DFT results

Calculations on Hf2TiSiO8 (P2/m) (at 9 GPa) with optB88-vdW yield a computed smallest direct gap of 2.269 eV.

With HSE, we obtain for YS2 (C2/m) a mean distance from the Y site to its 7 nearest neighbours of 2.798 Å.

With r²SCAN, we obtain for RhNi3Cu4 (I4/mmm) (at 5 GPa) a change in volume of -2.388 %.

Calculations on Na2CrO4 (R-3) (+1% biaxial strain in the (0001) plane) with DFT-LDA yield a volume of 14.2 Å³/atom. When unstrained Na2CrO4 (Cmcm) is measured, the volume is 13.84 Å³/atom (diffraction).

Calculations on HfMo2O8 (P-3m1) with rVV10 (remark: doubtful: it relaxed to a cell whose proportions differ from the given one's by over 8%) yield a mean electron mass of 0.93 m_e.

Calculations on Rb2ZnCl2Br2 (I4/mmm) with r²SCAN (remark: doubtful) yield a hole mass (harmonic mean over directions) of 1.964 m_e.

With MACE-MPA-0 (machine-learned potential), we obtain for PuSn (Fm-3m) (remark: not the ground state) an elastic constant C11 of 97.85 GPa, an elastic constant C12 of 0.47 GPa and an elastic constant C44 of -11.03 GPa.

With r2SCAN+rVV10, we obtain for WVSSe2Te (P3m1) a volume of 21.1 Å³/atom.

With vdW-DF2, we obtain for ordered VPtSe3.5Te0.5 (P3m1) (spins alternating (10-10) planes) (remark: doubtful: it includes the strain energy of another functional's geometry) an energy relative to the ferromagnetic start of 44.49 meV per V atom.

Calculations on MnAlGe (Pmmn) (spins 90° spiral) with GGA-PBEsol yield a volume of 14.5 Å³/atom. In experiments on MnAlGe (P4/nmm), the volume is 15.15 Å³/atom (diffraction).

Calculations on Sr3Zn4Si2 (C2/m) (+1.5% biaxial strain in the (001) plane) with r²SCAN yield a longest distance from Sr to its first shell of neighbours of 3.465 Å and a strain normal to the (001) plane of -0.780 %.

Calculations on V4AlSn (I422) (on the lattice of Ta4AlSn) with GGA-PBEsol yield an elastic constant C33 of 185.8 GPa, an elastic constant C44 of 44.05 GPa, a Poisson's ratio (Hill average) of 0.256, a longitudinal speed of sound in a polycrystal of 4.366 km/s, a transverse speed of sound in a polycrystal of 2.499 km/s and an elastic Debye temperature of 315.7 K.